Computed values

Zn₂BeSe₂Te [P3m1, No. 156] by r2SCAN => calculated min. direct gap 1.877 eV
B2PAs [I-42d] by evGW0@PBEsol => calculated min. direct gap 2.026 eV
Ag₃PS₄ (silver thiophosphate) [P-43m, No. 215] by HSE06 => calculated min. direct gap 1.963 eV, harmonic average of the effective mass of holes over crystal directions 0.733 mₑ, modulus of rigidity (Hill average) 14.04 GPa, polycrystalline Young's modulus (Hill) 38.59 GPa, C11 67.20 GPa, C12 43.12 GPa; vs experiment: Ag3PS4 (Pmn21): band gap 2.43 eV (powder, diffuse reflectance)
Sr₂GeO₄ (strontium orthogermanate) [P2₁/m, No. 11], at 4 GPa by DD-PBE0+SOC => calculated min. direct gap 7.040 eV
HgSiF₆ (mercury(II) hexafluorosilicate) [R-3, No. 148] by HSE06 => calculated min. direct gap 5.555 eV
CaSrSb [I4/mmm, No. 139], at 2 GPa by BEEF-vdW => calculated min. direct gap 0.199 eV
Li₃BrICl [Cc, No. 9], +1.5% biaxial strain in the (100) plane by GLLB-SC => calculated min. direct gap 7.652 eV
PbSnCaTe₃ [Imm2, No. 44] by r2SCANh => calculated min. direct gap 1.556 eV